Calculated properties

Fe2Co3Ni3 (P-4m2) / DFT-PBE / cell volume per atom: 11.1 Å³/atom
Pt3NiGe2Si2 (Pm), +1% biaxial strain in the (100) plane / PET-OMat-S (machine-learned potential) / cell volume per atom: 15.5 Å³/atom
AlGaSb2 (Cm, monoclinic) / DFT (LDA) / cell volume per atom: 28.1 Å³/atom
TaWS2Se2 (P3m1) / PBE+D3(BJ) / cell volume per atom: 19.3 Å³/atom
CdHgSTe (Pmm2, orthorhombic), (001)-plane biaxial strain: +2% / DFT (r2SCAN) / cell volume per atom: 30.7 Å³/atom
C3GePb4 (Amm2, orthorhombic), -1% uniaxial deformation along [001] / PET-OMat-S (machine-learned potential) / cell volume per atom: 22.5 Å³/atom
O2Sn (P6222, hexagonal) / revPBE / cell volume per atom: 23.3 Å³/atom; vs measured: O2Sn (P42/mnm): volume = 11.92 Å³/atom (diffraction)
Fe4SnGe7 (Amm2), -1% biaxial strain in the (100) plane / SevenNet-l3i5 (machine-learned potential) / cell volume per atom: 14.9 Å³/atom
CoNi2Si6 (Immm, orthorhombic), (001)-plane biaxial strain: +3% / PET-OMat-S (machine-learned potential) / cell volume per atom: 13.4 Å³/atom
Pb5S2Se2Te (I4mm, tetragonal), ordered, space group I4mm, 20% unlike pairs / DFT-PBEsol / cell volume per atom: 28.6 Å³/atom
C5GePb6 (P3m1, trigonal) / DFT (LDA) / cell volume per atom: 18.8 Å³/atom
NiO (Fm-3m, cubic), at p = 20 GPa / MACE-MPA-0 (machine-learned potential) / cell volume per atom: 8.8 Å³/atom; vs measured: NiO (Fm-3m) at ambient pressure: volume = 9.08 Å³/atom (diffraction)
trigonal Se / r²SCAN+rVV10 / cell volume per atom: 26.8 Å³/atom; vs measured: volume = 27.10 Å³/atom (diffraction)
tausonite (O3SrTi), (001)-plane biaxial strain: +1% / DFT-PBE / cell volume per atom: 12.4 Å³/atom; vs measured: unstrained O3SrTi (Pm-3m): volume = 11.91 Å³/atom (diffraction)
AgAu5Sn2 (Pm, monoclinic) / DFT (LDA) / cell volume per atom: 18.1 Å³/atom
IrNi2Si6 (P-3m1, trigonal) / DFT-PBE / cell volume per atom: 14.2 Å³/atom
Sn4CSi3 (Pmm2) / PET-OMat-S (machine-learned potential) / cell volume per atom: 24.7 Å³/atom
InAlSb2 (R3m), at 4 GPa / PET-MAD-S 1.6+D3(BJ) (machine-learned potential) / cell volume per atom: 29.4 Å³/atom
MnO7Sb2Zn (C2, monoclinic), +0.8% uniaxial deformation along [010] / DFT (LDA) / cell volume per atom: 13.7 Å³/atom
B4N3P (P3m1, trigonal) / DFT-PBEsol / cell volume per atom: 7.1 Å³/atom
O4Sb2Sn (R-3m, rhombohedral), at p = 1 GPa / PBE+D3(BJ) / cell volume per atom: 15.7 Å³/atom
B3Er2Mn17 (R-3m, rhombohedral) / DFT-PBE / cell volume per atom: 12.1 Å³/atom
Cl6CuK3Na (R-3m, rhombohedral) / DFT-PBEsol / cell volume per atom: 27.6 Å³/atom
CSi (P3m1, trigonal), at p = 1 GPa / rev-vdW-DF2 / cell volume per atom: 10.9 Å³/atom; vs measured: CSi (51-layer polytype, R3m) at ambient pressure: volume = 10.34 Å³/atom (diffraction)
zinc-blende AlP (F-43m), -0.8% biaxial strain in the (001) plane / DFT-PBE / cell volume per atom: 20.8 Å³/atom
Co3Fe (Pmm2, orthorhombic) / DFT-PBE / cell volume per atom: 11.1 Å³/atom
Al2SSe (P-6m2, hexagonal) / PBE+D3(BJ) / cell volume per atom: 22.9 Å³/atom
Al2GaInO6 (Cm, monoclinic), +1.5% uniaxial deformation along [001] / DFT (LDA) / cell volume per atom: 10.1 Å³/atom
AuLiS (Fddd, orthorhombic), (100)-plane biaxial strain: +3% / PET-OMat-S+D3(BJ) (machine-learned potential) / cell volume per atom: 18.6 Å³/atom; vs measured: unstrained AuLiS (Fddd): volume = 18.69 Å³/atom (153 K, diffraction)
CaGe2Ni2 (I4/mmm, tetragonal) / PET-OMat-S (machine-learned potential) / cell volume per atom: 16.8 Å³/atom
anti-NiAs-type NNb / PW91 / cell volume per atom: 10.7 Å³/atom; vs measured: volume = 10.55 Å³/atom (diffraction)
SeSn2Te (R-3m, rhombohedral), at p = 3 GPa / PET-OMat-S (machine-learned potential) / cell volume per atom: 28.4 Å³/atom